With r2SCAN+rVV10, we obtain for ScCr3As3 (space group P63/mmc, no. 194) (remark: the magnetic order is undecided) a net moment of 0.5 μB/atom.

Calculations on VMn3 (space group Immm, no. 71) with OFR2 yield a calculated band gap of 0.0 eV.

With r²SCAN, we obtain for tetragonal β-bismuth trioxide an energy of formation of -1.3 eV/atom. When Bi2O3 (P21/c) is measured, the formation enthalpy is -573.9 kJ/mol.

With r2SCAN+rVV10, we obtain for InGeTe (0001) (space group R-3m, no. 166) a surface energy of 0.1 J/m2.

With r2SCAN+rVV10, we obtain for InCr2BS6 (space group C2/m, no. 12) a largest atomic moment of 2.67 μB, a magnetisation of 0.00 T and a lead of parallel spins over the best other order of -16 meV per magnetic atom.

Calculations on NbSe4 (110) (space group P4/mcc, no. 124) with r²SCAN yield a surface energy of 0.0 J/m2.

Calculations on IrV2O5 (space group P4/mmm, no. 123) with r2SCAN+U yield a volume of 11 Å³/atom.

With PBEsol+DMFT at 600 K with a fixed double counting, we obtain for FePd2 (space group Fddd) a magnetic ions' share of the states at the poorer edge of the gap by DMFT, taken as 0 if there is no gap or a wide band sets it of 0.00 % and a mean lasting moment of the Fe atoms by DMFT of 2.95 μB.

With HSE06, we obtain for ordered In0.125Ga0.875As (space group F-43m, no. 216) a volume of 24 Å³/atom.

With r²SCAN, we obtain for CrTh4O8 (space group P-4, no. 81) a calculated band gap of 0.0 eV.

Calculations on SrCu2S2 (100) (space group I41/amd, no. 141) with r²SCAN (remark: may be polar) yield a surface energy of 0.6 J/m2.

Calculations on K2SrRu2O7 (space group I4/mmm, no. 139) with r²SCAN yield a largest atomic moment of 1.27 μB, a magnetisation of 0.00 T and a lead of parallel spins over the best other order of -109 meV per magnetic atom.

Calculations on Th2SbON (space group P3m1) with r2SCAN+rVV10 yield a bulk modulus of 123 GPa.

With r²SCAN, we obtain for vanadium mononitride (11-21) (space group P-62m, no. 189) a surface energy of 2.5 J/m2.

Calculations on B2 nickel monoaluminide (space group Pm-3m, no. 221) with r²SCAN yield a volume of 12 Å³/atom. In the lab, it shows a volume of 11.96 Å³/atom (diffraction).

Calculations on Lu4Cu4Mn3FeSc4O20 (space group P1, no. 1) with r2SCAN+U yield a largest atomic moment of 3.84 μB, a magnetisation of 0.00 T and a lead of parallel spins over the best other order of -109 meV per magnetic atom.